When CdS [No. 216] (lattice parameters set to CdSe values) is calculated with DFT-PBEsol (remark: without LO-TO splitting), the highest optical phonon frequency at Γ is 180 1/cm. Experimentally, CdS (F-43m) has a highest zone-centre phonon of 246 cm⁻¹ (film, 4.1 nm, 100 K, in situ resonant Raman).
When AlCuCo₂ [No. 187] is calculated with EAM (force field), the modulus of rigidity (Hill average) is 38.78 GPa, the E_VRH is 102.9 GPa, the C11 is 155.9 GPa, the C12 is 86.07 GPa, the C13 is 57.89 GPa and the C33 is 176.8 GPa.